Within r²SCAN, Sc4Pd3In (R-3m) is found to have a volume per atom of 19.0 Å3/atom.
Within r²SCAN, TaNbO4 (No. 109) is found to have a volume per atom of 11.8 Å3/atom.
Within r²SCAN+rVV10, C6H4N2O7U (No. 19) is found to have a volume per atom of 11.2 Å3/atom.
Ni2CuAl (No. 225) was studied in r²SCAN, where its volume per atom equals 11.3 Å3/atom.
LiMgPO4 (No. 62) was studied in r²SCAN, where its volume per atom equals 10.0 Å3/atom. Measurements on it find a volume of 10.05 Å³/atom (diffraction).
FePdPt (C2/c) was studied in r²SCAN, where its volume per atom equals 14.3 Å3/atom.
Within r²SCAN+rVV10, Ba2La4As3N2 (I4/mmm) is found to have a volume per atom of 28.0 Å3/atom.
KEuVSe4 (P21/m) was studied in r²SCAN+rVV10, where its volume per atom equals 28.2 Å3/atom.
Within r²SCAN+rVV10, TbSb (Fm-3m) is found to have a volume per atom of 29.6 Å3/atom. Experiment gives it a volume of 29.52 Å³/atom (diffraction).
AgIn(SO4)2 (No. 148) was studied in r²SCAN, where its volume per atom equals 12.3 Å3/atom.
Within r²SCAN, Er5Co4Si14 (No. 14) is found to have a volume per atom of 15.8 Å3/atom. Measurements on it find a volume of 15.94 Å³/atom (diffraction).
Within r²SCAN, Pd2Cu2Zn3 (No. 12) is found to have a volume per atom of 13.3 Å3/atom.
Within r²SCAN, Cs3AlH6 (No. 225) is found to have a volume per atom of 19.5 Å3/atom.
Pd3BiTe (No. 10) was studied in r²SCAN, where its volume per atom equals 21.8 Å3/atom.
Within r²SCAN, Th2Cd3Sn3 (No. 47) is found to have a volume per atom of 26.0 Å3/atom.
Within r²SCAN, CsS2AtO8 (No. 12) is found to have a volume per atom of 19.1 Å3/atom.